First-principles data

According to r2SCAN+U, Ba₂NiPuO₆ (barium nickel plutonium oxide) [Fm3̄m, No. 225] has an E_hull of 0.0 meV atom⁻¹ and a density of 7.84 g/cc.

According to r2SCAN, SmNi₂Ge₂ (samarium nickel germanide) [I4/mmm, No. 139] has a volume of 16.3 A^3/atom.

At the r2SCAN level, Au₅BiGe [P4/mmm, No. 123] shows a mean net atomic charge of Au from Bader analysis of -0.23 e, a mean net atomic charge of Ge from Bader analysis of 0.48 e and a mean net atomic charge of Bi from Bader analysis of 0.69 e.

At the r2SCAN level, Fe₃PdAs₄ (iron palladium arsenide) [Pm, No. 6] shows a mean net atomic charge of Fe from Bader analysis of 0.52 e, a mean net atomic charge of Pd from Bader analysis of -0.11 e and a mean net atomic charge of As from Bader analysis of -0.37 e.

At the r2SCAN level, Cs3K2CeF9 [P-3m1] shows an energy separation between the two highest valence bands of 0.00 eV.

In the lab, Bi (R-3m) shows a volume of 35.07 Å³/atom (78 K, diffraction). At the r2SCAN+rVV10 level, Bi (elemental bismuth) [Pmmn, No. 59] shows a volume of 34.7 A^3/atom.

At the r2SCAN level, stringhamite (CaCuSiO₄·H₂O) shows an elastic constant C44 of 56.9 GPa, an elastic constant C55 of 35.3 GPa, an elastic constant C66 of 58.3 GPa, an elastic constant C15 of 2.9 GPa, an elastic constant C25 of 5.4 GPa and an elastic constant C35 of -14.8 GPa.

At the r2SCAN level, CaNi4As2 [R-3m] shows a bare conduction-electron plasma energy Ep of 3.89 eV, a minimum Drude plasma frequency over polarization directions of 1.31 eV, a lowest plasmon frequency of 16.11 eV, a plasmonic figure of merit −ε′/ε″ at 633 nm of 0.32, a total solar absorptance of an opaque surface of 43 % and a T_vis of a 10 nm film of 36 %.